C6H12N10O3 (P-1): calculated and measured properties

Volume. Calculations give 9.08 Å³/atom with r2SCAN+rVV10. Measurements give 9.40 Å³/atom (296 K, diffraction).